Computed values

crystal	space group	system	measured	method	result
hexagonal Ge2Bi2Te5	P-3m1	-	-	GLLB-SC	theoretical smallest direct gap 1.164 eV
B₂NP	P3m1, No. 156	at 6 GPa	-	r2SCAN+D3(BJ)	density of states within about 0.4 eV of the Fermi level 0.229 states/eV per atom
NbHfSr₂O₆	P4/mmm, No. 123	-	-	PBE	density of states within about 0.2 eV of the Fermi level 0.261 states/eV per atom
monoclinic TaTe₂	C2/m, No. 12	+2.4% biaxial strain in the (001) plane	unstrained TaTe2 (C2/m): band gap = 0 eV (metallic, no gap)	PBE+D3(BJ)	theoretical band gap 0.00 eV